{"compound": "calcium thiogallate (CaGa₂S₄)", "space_group": "Fddd", "system": "interstitial gallium", "method": "HSE06 hybrid DFT", "charge-state transition level (3+/+) referenced to the VBM [eV]": 0.85, "charge-state transition level (3+/+) under the CBM [eV]": 3.10, "charge-state transition level (+/-) referenced to the VBM [eV]": 3.05, "charge-state transition level (+/-) under the CBM [eV]": 0.90}
{"compound": "CdSiP2", "space_group": "I-42d", "system": "As on Si's site, in the growth that favours it most", "method": "r2SCAN with HSE06 band edges", "E_f(q = +1, E_F = E_VBM) [eV]": 0.10, "E_f(q = 0, E_F = E_VBM) [eV]": 1.56, "E_f(q = -1, E_F = E_VBM) [eV]": 3.41}
{"compound": "C15 PuNi₂", "method": "r2SCAN meta-GGA", "volume [Å^3/atom]": 15, "experiment": "volume = 15.29 Å³/atom (diffraction)"}
{"compound": "D022 VPd3", "space_group": "I4/mmm", "system": "(101) surface, ending in half a plane of Pd over Pd and V", "method": "r2SCAN meta-GGA", "specific surface energy [J/m2]": 2.1}